Computed values

According to r²SCAN, Mn6Au2Sn (space group P4/mmm) has a mean atomic volume of 16.3 Å³/atom. At the r²SCAN level, CoMn2 (space group No. 62) shows a mean atomic volume of 12.5 Å³/atom. According to r²SCAN, Mg3K2SiP4 (space group No. 21) has a mean atomic volume of 24.3 Å³/atom. At the r²SCAN level, V2RhLiO6 (space group No. 58) shows a mean atomic volume of 9.4 Å³/atom. According to GGA-PBE, Hg2CdF4 (space group R-3m) has a mean atomic volume of 18.6 Å³/atom. According to HSE06, AgKH2 (space group No. 122) has a mean atomic volume of 16.4 Å³/atom. At the r²SCAN+rVV10 level, Co2O2(SO4)·2H2O (space group No. 82) shows a mean atomic volume of 8.9 Å³/atom. At the GGA-PBE level, EuMnSi (space group Pnma) shows a mean atomic volume of 19.0 Å³/atom. At the r²SCAN level, Re2Er3Si3 (space group No. 193) shows a mean atomic volume of 17.8 Å³/atom. At the r²SCAN+U+rVV10 level, MnBrCl (space group No. 18) shows a mean atomic volume of 24.4 Å³/atom. At the r²SCAN+U level, CsFe2F7 (space group Immm) shows a mean atomic volume of 16.4 Å³/atom. According to r²SCAN+U, Cr3Lu5O12 (space group No. 26) has a mean atomic volume of 11.3 Å³/atom. According to r²SCAN, Ti3NiTe6 (space group No. 163) has a mean atomic volume of 24.6 Å³/atom. According to r²SCAN+U, MnAgRb2F6 (space group No. 139) has a mean atomic volume of 16.2 Å³/atom. According to r²SCAN, InIrS3 (space group R-3) (no spin) has a mean atomic volume of 19.3 Å³/atom. At the r²SCAN+U level, MnGe2F6 (space group No. 72) shows a mean atomic volume of 15.8 Å³/atom. At the r²SCAN level, Pd2NiMn3As3 (space group No. 38) shows a mean atomic volume of 15.3 Å³/atom. According to r²SCAN+rVV10, GaAgTl2F6 (space group No. 225) has a mean atomic volume of 15.6 Å³/atom. At the HSE06+D3 level, Hg3Te2I2 (space group No. 199) shows a mean atomic volume of 34.4 Å³/atom. In the lab, Hg3Te2I2 (C2/c) shows a volume of 34.77 Å³/atom (diffraction). At the r²SCAN level, Co4MnTh (space group No. 65) shows a mean atomic volume of 15.0 Å³/atom. According to HSEsol, BaK2GeSe4 (space group No. 121) has a mean atomic volume of 29.5 Å³/atom. At the r²SCAN+rVV10 level, RbTe6 (space group No. 15) shows a mean atomic volume of 35.8 Å³/atom. At the HSEsol level, LuNaSe2 (space group No. 166) shows a mean atomic volume of 24.1 Å³/atom. At the r²SCAN level, Mo4YC4 (space group No. 87) (spin polarization neglected) shows a mean atomic volume of 12.6 Å³/atom. According to r²SCAN, Rb2OsO4 (space group P-62m) has a mean atomic volume of 17.7 Å³/atom. According to r²SCAN, Co2Mg3Ce2 (space group No. 65) has a mean atomic volume of 21.0 Å³/atom. According to r²SCAN, HgIrF6 (space group R-3) has a mean atomic volume of 14.3 Å³/atom. At the r²SCAN level, In2Eu (space group No. 194) shows a mean atomic volume of 28.2 Å³/atom. In experiments on it, the volume is 28.11 Å³/atom (diffraction). At the r²SCAN+U+rVV10 level, LuF3 (space group No. 167) shows a mean atomic volume of 16.2 Å³/atom. At the r²SCAN level, Ba3Lu2O6 (space group I4/mmm) shows a mean atomic volume of 18.0 Å³/atom. At the r²SCAN level, SrCaCd (space group P4/mbm) shows a mean atomic volume of 37.7 Å³/atom. According to r²SCAN, BaAlSi (space group P-6m2) has a mean atomic volume of 27.9 Å³/atom.